Calculated properties

| Compound | Space group | Functional | Remark | Result | lab value |
|---|---|---|---|---|---|
| orthorhombic CdZnSi<sub>2</sub>As<sub>4</sub> | P222<sub>1</sub>, orthorhombic | r²SCAN+rVV10 | - | volume 22 Å³/atom | - |
| SrPt2Ag3 | P6/mmm | DFT-r2SCAN | - | magnetic moment 0.0 μB/atom | - |
| cubic Cs<sub>2</sub>AgScCl<sub>6</sub> | Fm-3m, cubic | DFT-HSE06 | - | calculated band gap 4.9 eV | - |
| orthorhombic CsVO<sub>3</sub> | Pbcm, orthorhombic | DFT-r2SCAN | - | magnetic moment 0.0 μB/atom | - |
| half-Heusler TaFeSb | F-43m, cubic | PBEsol, Reuss's bound at 300 K | - | Reuss bulk modulus at 300 K by PBEsol 187 GPa | - |
| rhombohedral Li<sub>3</sub>Al<sub>2</sub>Nb<sub>3</sub>O<sub>12</sub> | R3, rhombohedral | DFT-HSE06 | - | calculated band gap 4.2 eV | - |
| monoclinic V<sub>2</sub>O<sub>5</sub> | C2, monoclinic | DFT-r2SCAN | - | density 3.34 g/cm³; energy above competing phases 40 meV/atom; cohesive energy 5.80 eV/atom | V2O5 (Pmmn): cohesive energy = 5.68 eV per atom (atomization enthalpy at 298 K, from measured heats, thermochemical cycle); V2O5 (rhombic, Pmmn): density = 3.357 g/cm³ (291 K) |
| monoclinic RbCd(NO<sub>2</sub>)<sub>3</sub> | C2, monoclinic | DFT-r2SCAN | - | density 3.04 g/cm³; cohesive energy 3.67 eV/atom | - |
| triclinic Fe<sub>2</sub>N | P-1, triclinic | r²SCAN, from the Fermi surface | - | mean plasma frequency 2.13 eV | - |
| tetragonal CsMnBi | P4/nmm, tetragonal | DFT-HSE06 | - | calculated band gap 1.3 eV | - |
| infinite-layer SrCuO<sub>2</sub> | - | DFT-r2SCAN | - | largest atomic moment 0.46 μB; magnetisation 0.00 T; lead of parallel spins over the best other order -30 meV per magnetic atom | - |
| cubic SrCl<sub>2</sub> | - | DD-r²SCANH with spin-orbit coupling | - | calculated band gap 8.4 eV | band gap = 7.5 eV (Cl K and L2) |
| cubic ThRu<sub>3</sub>C | Pm-3m, cubic | DFT-r2SCAN | - | magnetic moment 0.0 μB/atom | - |
| monoclinic CaSnGe<sub>4</sub>Te<sub>6</sub> | Cm, monoclinic | DFT-HSE06 | - | calculated band gap 0.9 eV | - |
| cubic NiCuBe<sub>2</sub> | Fm-3m, cubic | phonons alone in r²SCAN, at 300 K | - | mean free path of electrons at 300 K in r2SCAN 11.9 nm | - |
| stishovite (SiO<sub>2</sub>) | P4<sub>2</sub>/mnm, tetragonal | DFT-HSE06 | - | calculated least direct gap 7.77 eV; density 4.29 g/cm³ | optical gap = 8.75 eV (single crystal, 290 K, optical absorption threshold), density = 4.3 g/cm³ (stishovite, approximate) |
| monoclinic NaSrInO<sub>3</sub> | C2/m, monoclinic | a calculation of effective masses (r²SCAN on HSE06's structure, without spin-orbit coupling) | - | hole mass in the lightest direction 0.94 mₑ; hole mass in the heaviest direction 15.95 mₑ; holes' distance to the next band at their edge 0.11 eV; electrons' least distance to the next band, among the states near their edge 3.64 eV; holes' least distance to the next band, among the states near their edge 0.00 eV | - |
| cubic elpasolite Cs<sub>2</sub>KYF<sub>6</sub> | - | r²SCAN+rVV10 | - | formation energy -3.6 eV/atom | - |
| rhombohedral YHfN<sub>2</sub> | R-3m, rhombohedral | DFT-r2SCAN | - | least plasma energy over polarisations 6.22 eV; share of sunlight that a flat surface absorbs 27 %; plasmonic quality −ε1/ε2 at 633 nm 4.98; reflectance at 633 nm 87 %; contrast of the reflectance between polarisations at 633 nm 7 points; ratio of the second-greatest to the greatest of the three principal plasma energies 0.92 | - |
| Mn2Ga2S5 | P-3m1 | r²SCAN+rVV10 | or more | hole mass in the heaviest direction 50 mₑ | - |
| hexagonal NaN<sub>3</sub> | P6<sub>3</sub>/mmc, hexagonal | r²SCAN+rVV10 | - | magnetic moment 0.0 μB/atom | - |
| Cs2Zr3Se6 | Cm | r²SCAN+rVV10, from the Fermi surface | - | mean plasma frequency 2.83 eV | - |
| hexagonal LaPd<sub>2</sub>Al<sub>3</sub> | P6/mmm, hexagonal | DFT-r2SCAN | - | calculated band gap 0.0 eV | band gap = 0 eV (a metal, no gap) |
| tetragonal Ti<sub>2</sub>Nb<sub>2</sub>Hg | I4/mmm, tetragonal | r²SCAN+rVV10 | - | density 9.05 g/cm³; energy above competing phases -11 meV/atom; cohesive energy 4.93 eV/atom; states at Fermi level 0.95 per eV per atom | - |